Computed values

Bi3Ga2In (P3m1), +0.8% equibiaxial strain in (0001) by GGA-PBEsol → volume 34.1 Å³ per atom
ordered In0.25Ga0.75Se0.5S0.5 (P3m1), at 1.5 GPa by PBE+D3(BJ) → lattice constant a 3.721 Å, lattice constant c 15.52 Å, density 4.872 g/cm³, mean distance to the nearest neighbour 2.447 Å, shortest distance from Se to its first shell of neighbours 2.463 Å, longest distance from Se to its first shell of neighbours 2.464 Å
ordered In0.5Al0.5P (P-4m2), uniaxial strain ε = +1% along [001] by GW (G0W0 from PBEsol) → calculated smallest direct gap 2.424 eV; vs experiment: In0.5Al0.5P (alloy, F-43m): smallest direct gap 2.61 eV (film, 6e+17 carriers per cm³, p-type cladding layer in laser structure, photoreflectance)
Hf3N2O3 (Cmcm), uniaxial strain ε = -1.5% along [100] by r²SCAN → hole mass (harmonic mean over directions) 0.896 m_e, energy relative to the unstrained cell 2.383 meV/atom, uniaxial stress, positive in tension -3.633 GPa
ordered PbS0.5Se0.5 (P4/mmm) by MACE-MPA-0 (machine-learned potential) → volume 28.8 Å³ per atom
Al2ScLuO6 (P21/c) by SevenNet-0+D3(BJ) (machine-learned potential) → lowest optical phonon at the zone centre (negative if imaginary) -80.35 cm⁻¹
germanium(II) sulfide (F-43m) by rev-vdW-DF2 → energy relative to the Cmcm structure 330.0 meV/atom
K2AuYCl6 (Fm-3m), on the lattice of K2AuSbCl6 by GGA-PBEsol → electron effective mass 0.37 electron masses
AlCd2O4 (Fd-3m) by PET-OMat-S (machine-learned potential) (remark: without LO-TO splitting) → highest zone-center phonon 620 cm⁻¹
rock-salt LaSb (Fm-3m), +1.5% biaxial strain in the (001) plane by PET-OMat-S (machine-learned potential) → volume 36.0 Å³ per atom; vs experiment: unstrained LaSb (Fm-3m): volume 34.35 Å³/atom (diffraction)
NbRuIrCo (Pmmm) by GGA-PBEsol → bulk modulus 301 GPa
RbAu3PI (P3m1), +4.5% shear strain between [11-20] and [0001] by SCAN → calculated smallest direct gap 0.585 eV
VTi3HfN5 (R3m) by SevenNet-l3i5 (machine-learned potential) (remark: without LO-TO splitting) → highest zone-center phonon 604 cm⁻¹
ordered Ba0.5Sr0.5HfO3 (P4/mmm), +1% equibiaxial strain in (001) by HSE06@PBE → calculated smallest direct gap 5.598 eV
ordered In0.5Ga0.5Se0.25Te0.75 (Pmm2), at 4.5 GPa by GGA-PBEsol → longest distance from Ga to its first shell of neighbours 2.914 Å, change in volume -6.843 %
ordered Mo0.75W0.25Se2 (Pmm2) by GFN1-xTB (tight binding) → hole mass (harmonic mean over directions) 0.970 m_e
ScMg2PO2 (I4/mmm), at 4 GPa by GGA-PBE → density of states within about 0.2 eV of the Fermi level 0.018 states/eV per atom
zinc-blende GaN (F-43m), +3% uniaxial strain along [111] by LDA → calculated smallest direct gap 1.328 eV; vs experiment: unstrained GaN (zinc-blende, F-43m): band gap 3.27 eV (approximate value)
wurtzite ZnS (P63mc), +1% uniaxial strain along [0001] by GW (G0W0 from PBE) → calculated smallest direct gap 3.151 eV; vs experiment: unstrained ZnS (2H, P63mc): band gap 3.91 eV (2 K, gap at Gamma)
FeLu4LiO8 (Cmmm) by PBE+U → lattice constant a 5.204 Å, lattice constant b 11.64 Å, lattice constant c 5.191 Å
Mn4WVTi2 (R-3m) by r²SCAN (remark: doubtful) → density of states within about 0.2 eV of the Fermi level 0.406 states/eV per atom, spin polarisation near the Fermi level -56.65 %, largest spin moment on one atom 0.765 μB
ordered Sc0.5In0.5N (C2/m), -2.25% equibiaxial strain in (001) by PET-MAD-S 1.6 (machine-learned potential) → energy relative to the unstrained cell 15.20 meV/atom, mean in-plane stress, positive in tension -9.481 GPa
ordered HfS1.5Te0.5 (P3m1) by rev-vdW-DF2 → formation energy -1.30 eV per atom
ordered CuMnAs0.5Sb0.5 (P4mm), uniaxial strain ε = +1.2% along [001] by LDA (remark: not the ground state) → magnetic moment 1.23 μB per atom